DFT results

r2SCAN+rVV10 gives V2SiSe5 (P-1) a formation energy of -0.78 eV per atom. r²SCAN predicts that CoGaGe2 (No. 166) has a density of 6.42 g/cm³, an energy above competing phases of 121 meV/atom, a cohesive energy of 3.81 eV/atom and a states at Fermi level of 0.37 per eV per atom. Measurements on CuO3Si (R-3) find a volume of 15.50 Å³/atom (diffraction). r²SCAN gives dehydrated dioptase (CuO3Si) a volume of 15.6 Å³ per atom. r2SCAN+rVV10 predicts that As2S5Si (No. 113) has a formation energy of -0.35 eV per atom.